DFT results

Ta2O5 (space group Cmmm, #65) (ε_biax = +2% in the (100) plane) was studied in RPBE, where its V/N equals 14.6 Å³ per atom. Experiment gives unstrained Ta2O5 (Pmmm) a volume of 12.73 Å³/atom (diffraction). Within r2SCAN+rVV10, ZrMoS4 (space group Cm, #8) is found to have a density of states within about 0.2 eV of the Fermi energy of 0.540 states/eV per atom. Within GGA-PBE, GeSn2N4 (space group P2_1/m, #11) (remark: doubtful) is found to have a reciprocal of the direction-averaged inverse hole effective mass of 5.073 m₀. Zn3P2 (space group Pn-3m, #224) (under an applied pressure of 4 GPa) was studied in GGA-PBE, where its V/N equals 17.7 Å³ per atom. As measured, Zn3P2 (P42/nmc) at ambient pressure has a volume of 18.59 Å³/atom (diffraction). Within CHGNet 0.3.0 (machine-learned potential), HgGaSn2O6 (space group R3, #146) (ε_biax = +1% in the (0001) plane) is found to have a V/N of 12.9 Å³ per atom. Cs2TiCl6 (space group Fm-3m, #225) (under an applied pressure of 6 GPa) was studied in GGA-PBEsol (remark: without LO-TO splitting), where its highest phonon wavenumber at q = 0 (without LO–TO splitting) equals 350 cm-1. LuTe (space group P6_3/mmc, #194) was studied in GGA-PBEsol, where its V/N equals 26.3 Å³ per atom. Experimentally, LuTe (Fm-3m) has a volume of 26.48 Å³/atom (diffraction). GeHfO4 (space group P321) was studied in GGA-PBEsol, where its calculated direct band gap equals 3.698 eV. Within GGA-PBEsol, high quartz (SiO2) (-4.5% strain along [1-100], no Poisson relaxation) is found to have an average electron effective mass of 0.53 m₀. As measured, SiO2 (amorphous) has an electron mass of 0.5 m_e (film, tunnelling effective mass, thermally grown thin oxide, Fowler-Nordheim tunnelling). Within GGA-PBE, FeNi3 (space group Pmmm) (on the lattice of PdNi3) is found to have a density of states within about 0.2 eV of the Fermi energy of 1.199 states/eV per atom, a Fermi velocity averaged over the Fermi surface of 2.290 10⁵ m/s, a spin polarization near E_F of -71.62 %, a largest single-site spin moment (m_max) of 2.878 μ_B, a direction-averaged ω_p of 5.465 eV and an orientation-averaged ρλ product of 7.622 10⁻¹⁶ Ω m². Experimentally, unstrained FeNi3 (Cu3Au type (L1_2), Pm-3m) has an ordered moment of 2.97 μB (for Fe, 298 K, neutron diffraction and magnetization). Within PBE+D3(BJ), SiGeF8 (space group C2/m) (remark: doubtful) is found to have a density of 3.413 g cm⁻³, a lattice parameter a of 9.639 Å, a unit-cell parameter c of 7.412 Å and an interaxial angle β in the conventional cell of 112.7 deg. An isolated sheet of TaS2 (-0.8% in-plane biaxial strain) was studied in LDA, where its work function Φ equals 6.04 eV. B5AlN6 (space group P31m, #157) was studied in GGA-PBE, where its density equals 3.434 g cm⁻³, its average nearest-neighbor distance ⟨d_NN⟩ equals 1.596 Å, its lattice parameter a equals 4.615 Å, its unit-cell parameter c equals 4.328 Å and its average distance from the B site to its 4 nearest neighbors equals 1.593 Å. Within PBE+D3, NaInCl4 (space group C2/m, #12) is found to have a V/N of 26.0 Å³ per atom. Within WC, Ta5MoN6 (space group P-6m2) (+2.4% biaxial strain in the (0001) plane) is found to have a density of states within about 0.4 eV of the Fermi energy of 0.169 states/eV per atom. Zn2HfSnN4 (space group Pc, #7) (under an applied pressure of 8 GPa) was studied in GGA-PBE (remark: doubtful), where its reciprocal of the direction-averaged inverse hole effective mass equals 0.516 m₀. Within GGA-PBEsol, NaInTe2 (space group I4/mcm, #140) is found to have a reciprocal of the direction-averaged inverse hole effective mass of 0.456 m₀. KAlTi2O6 (space group Pmm2, #25) was studied in GGA-PBEsol, where its enthalpy of formation equals -2.71 eV/atom. Within GGA-PBE, TaNbC2 (space group R-3m, #166) is found to have a V/N of 11.2 Å³ per atom. CsMn2P2 (space group I4/mmm, #139) (spins antiparallel between neighbouring (110) planes) was studied in LDA, where its density of states within about 0.4 eV of the Fermi energy equals 0.947 states/eV per atom and its largest single-site spin moment (m_max) equals 1.903 μ_B. When CsMn2P2 (I4/mmm) is measured, the ordered moment is 2.94 μB (for Mn, 3.5 K, neutron powder diffraction). Within WC, CuSeS (space group Pca2_1, #29) (ε_biax = +1% in the (001) plane) is found to have a density of states within about 0.4 eV of the Fermi energy of 0.571 states/eV per atom, a strain energy per atom of 1.627 meV per atom and a direction-averaged in-plane stress σ_ip (positive for tension) of 1.464 GPa. elpasolite Cs2NaBiF6 (space group Fm-3m, #225) was studied in GGA-PBEsol, where its average electron effective mass equals 1.53 m₀. YIn2AlN4 (space group P2/m, #10) was studied in r2SCAN+rVV10, where its G_H equals 106.8 GPa, its Hill-averaged Young's modulus equals 266.6 GPa, its polycrystalline Poisson's ratio ν (Hill average) equals 0.248, its longitudinal acoustic velocity (polycrystalline average) equals 6.811 km/s and its aggregate shear-wave velocity V_S equals 3.941 km/s. ZrGeSiO6 (space group P2, #3) was studied in GGA-PBEsol, where its calculated direct band gap equals 4.716 eV.